Calculated properties

cubic Ag$_{3}$Cl$_{4}$Cu (space group No. 215); DFT-PBE; a: 5.889 Å; theoretical density: 4.301 g cm⁻³; ⟨d$_{NN}$⟩: 2.452 Å
monoclinic HfO$_{8}$TiZr$_{2}$ (space group No. 6), biaxial ε$_{∥}$ = -1%, (010) plane; DFT-PBE; a: 5.353 Å; cell length b: 3.480 Å; c-axis lattice parameter: 7.555 Å; theoretical density: 6.533 g cm⁻³; ⟨d$_{NN}$⟩: 2.027 Å; distance from zirconium to the closest atom in its first coordination shell: 2.064 Å
trigonal Cd$_{5}$S$_{6}$Zn (space group No. 156), biaxial ε$_{∥}$ = +0.5%, (0001) plane; DFT-PBEsol; a: 4.079 Å; c-axis lattice parameter: 19.91 Å; theoretical density: 4.746 g cm⁻³; ⟨d$_{NN}$⟩: 2.474 Å; distance from sulfur to the closest atom in its first coordination shell: 2.324 Å; d$_{max}$ from S to its first coordination shell: 2.528 Å
LaOH (space group Fddd), at 9 GPa; DFT-PBE; a: 7.449 Å; cell length b: 9.113 Å; c-axis lattice parameter: 11.33 Å; theoretical density: 5.386 g cm⁻³; ⟨d$_{NN}$⟩: 2.319 Å; distance from hydrogen to the closest atom in its first coordination shell: 2.306 Å
M'-yttrium tantalate (space group No. 13), biaxial ε$_{∥}$ = +1%, (100) plane; DFT-PBEsol; a: 5.071 Å; cell length b: 5.476 Å; c-axis lattice parameter: 5.340 Å; theoretical density: 7.531 g cm⁻³; ⟨d$_{NN}$⟩: 1.981 Å; distance from tantalum to the closest atom in its first coordination shell: 1.877 Å [experiment: YTaO4 (M' monoclinic, P2/c): density 7.55 g/cm³ (lightly doped phosphor); YTaO4 (P2/c): a = 5.108 Å (powder XRD, on the paper's own axes)]
hexagonal Ge$_{2}$Mn$_{6}$ScSn$_{4}$ (space group No. 191); DFT-PBE; a: 5.308 Å; c-axis lattice parameter: 8.605 Å; theoretical density: 7.865 g cm⁻³; ⟨d$_{NN}$⟩: 2.621 Å
rhombohedral STeW (space group No. 160), under 2 GPa; PBE+D3(BJ); a: 3.300 Å; c-axis lattice parameter: 18.73 Å; theoretical density: 9.692 g cm⁻³; ⟨d$_{NN}$⟩: 2.513 Å; ⟨d⟩ from the W site to its 3 NNs: 2.415 Å
ErFeGe (space group Pmc21); DFT-PBE; a: 3.886 Å; cell length b: 8.019 Å; c-axis lattice parameter: 6.962 Å
VAl5 (space group R-3c), +1% biaxial strain in the (0001) plane; DFT-PBE; a: 4.994 Å; c-axis lattice parameter: 25.97 Å; theoretical density: 3.301 g cm⁻³; ⟨d$_{NN}$⟩: 2.708 Å; distance from aluminum to the closest atom in its first coordination shell: 2.702 Å; d$_{max}$ from Al to its first coordination shell: 3.057 Å
orthorhombic F$_{2}$O$_{3}$VW (space group No. 63); PBE+U; a: 3.694 Å; cell length b: 10.46 Å; c-axis lattice parameter: 10.01 Å
InGaAl2As3Sb (space group P21), at 1.5 GPa; DFT-PBEsol; a: 5.847 Å; cell length b: 5.837 Å; c-axis lattice parameter: 11.68 Å; theoretical density: 4.874 g cm⁻³; ⟨d$_{NN}$⟩: 2.486 Å; distance from aluminum to the closest atom in its first coordination shell: 2.437 Å
S$_{4}$TaW, freestanding sheet; DFT-PBE; a: 3.272 Å; cell length b: 5.680 Å; ⟨d$_{NN}$⟩: 2.436 Å; thickness between the outermost atoms: 3.138 Å; distance from tungsten to the closest atom in its first coordination shell: 2.429 Å; d$_{max}$ from W to its first coordination shell: 2.435 Å